Ag2VSiO5 (#129); PBE+U; net magnetic moment μ: 0.11 μ_B/atom
Sr2TiSnO6 (P4/mmm); r²SCAN; crystal density: 5.714 g cm⁻³; average nearest-neighbor distance: 2.138 Å; lattice constant a: 5.638 Å; cell parameter along the c axis: 4.002 Å; average of the 6 shortest interatomic distances from the Ti site: 1.965 Å
GeSSe, sheet, -3% biaxial strain in its plane; DFT-LDA; softest optical mode frequency at q = 0 (negative if unstable): 127.2 cm-1
ordered W0.5Mo0.5O3 (#99), +0.8% uniaxial strain along [100]; MACE-MPA-0 (machine-learned potential) (remark: without LO-TO splitting); top zone-centre optical mode: 957 cm-1
ordered Sn1.5Ge1.5N4 (#174), +1% biaxial strain in the (0001) plane; GGA-PBE; lattice constant a: 8.597 Å; cell parameter along the c axis: 3.268 Å; crystal density: 5.447 g cm⁻³; average nearest-neighbor distance: 1.919 Å; minimum distance from Sn to its nearest neighbors: 2.023 Å; maximum distance from Sn to its first-shell neighbors: 2.101 Å
SrGa2 (#191), -3% uniaxial strain along [1-100]; SCAN; DOS near EF (about ±0.2 eV): 0.387 states/eV per atom; mean magnitude of the group velocity on the Fermi surface: 6.215 10⁵ m/s; longitudinal stress in uniaxial tension (+) or compression (−): -3.808 GPa
Ni4MgGe (#187), at 5 GPa; PET-OMat-S (machine-learned potential); V/N: 11.7 Å³ per atom
HfTi2GeO8 (#6); SevenNet-l3i5 (machine-learned potential); V/N: 17.6 Å³ per atom
trigonal Te (#152), -2.25% uniaxial strain along [11-20], other dimensions held; GGA-PBEsol; elastic strain energy: 3.006 meV per atom; longitudinal stress in uniaxial tension (+) or compression (−): -1.377 GPa
HfNb3O8 (C2/m); GGA-PBE; average of the 6 shortest interatomic distances from the Nb site: 2.061 Å
Pd3Ge (Pm-3m); WC (remark: doubtful); DOS near EF (about ±0.2 eV): 0.278 states/eV per atom
NaBiSn2O6 (P4mm), at 1.5 GPa; r²SCAN (remark: doubtful); hole effective mass mh* harmonically averaged over directions: 1.854 m₀
K3Ta2NbO9 (P4/mmm), +6.75% shear strain between [100] and [001]; PBE0@PBE; calculated E_gap: 4.07 eV
NaTaS3 (#38); PW91 (remark: doubtful: it includes the strain energy of another functional's geometry); ΔEf: -0.89 eV/atom
K2PdF4 (#139); GGA-PBE; DOS near EF (about ±0.2 eV): 0.243 states/eV per atom
CoAs2 (#205); GGA-PBE; V/N: 16.0 Å³ per atom [experiment: CoAs2 (P21/c): volume = 15.42 Å³/atom (diffraction)]
In2Ga3N3As2 (#160); rev-vdW-DF2; ΔEf: -0.15 eV/atom
Sr2MgB2O6 (C2/m); r²SCAN (remark: doubtful: it includes the strain energy of another functional's geometry); ΔEf: -3.09 eV/atom
InGaSSe (#187), -2% uniaxial strain along [0001]; DFT-LDA; elastic strain energy: 1.504 meV per atom; longitudinal stress in uniaxial tension (+) or compression (−): -0.878 GPa
TiAl3-type Pd3In, started as I4/mmm (form 2); GGA-PBE (remark: doubtful: it includes the strain energy of another functional's geometry); relative energy E_rel vs. the I4/mmm (form 1) polymorph: 7.110 meV per atom
PbHfO3 (#87); MACE-MPA-0 (machine-learned potential); V/N: 17.7 Å³ per atom [experiment: PbHfO3 (Pbam): volume = 14.12 Å³/atom (diffraction)]
HfNbGe2O8 (P-4m2); MACE-MPA-0 (machine-learned potential); V/N: 10.7 Å³ per atom
SnSi5 (#164); GFN1-xTB (tight binding); V/N: 23.4 Å³ per atom
ordered Sb2Se1.5Te1.5 (#12); rev-vdW-DF2; V/N: 30.3 Å³ per atom